r2SCAN+rVV10 run on NiN₂H₆Cl₂ (space group Imm2, orthorhombic) finished: density = 2.52 g/cm³, cohesive energy = 3.48 eV/atom
DFT-PBE run on GdB₄ (space group P4/mbm, tetragonal) finished: volume = 10.3 Å³/atom
DFT-r2SCAN run on TaThLaO₆ (space group C2, monoclinic) finished: density = 8.45 g/cm³, cohesive energy = 7.59 eV/atom
HSE06+D3 run on TiCl₂ (space group R-3m, rhombohedral) finished: theoretical band gap = 2.36 eV
DFT-r2SCAN run on AgHg2GaTe4 (space group P-4m2) finished: volume = 33.6 Å³/atom
DFT-PBEsol run on GaRu₃La₂ (space group R-3m, rhombohedral) finished: net magnetic moment = 0.00 μB/atom
DFT-HSE06 run on CdNaP (space group P6₃/mmc, hexagonal) finished: formation energy = -0.34 eV/atom
DFT-r2SCAN run on NiCoMn₂As₂ (space group P-4m2, tetragonal) finished: volume = 14.4 Å³/atom
r2SCAN+rVV10 run on NaSnN (space group P63mc) finished: density = 5.01 g/cm³, energy above competing phases = -24 meV/atom, cohesive energy = 3.36 eV/atom
DFT-PBE run on TaB4 (space group P4/mbm) finished: formation energy = 0.15 eV/atom
r2SCAN+U run on Al₃FeO₆ (space group R3, rhombohedral) finished: density = 4.34 g/cm³
DFT-r2SCAN run on SrSiO₃ (space group Pm-3m, cubic) finished: volume = 9.7 Å³/atom; vs expt.: SrSiO3 (C2/c): volume 14.87 Å³/atom (293 K, diffraction)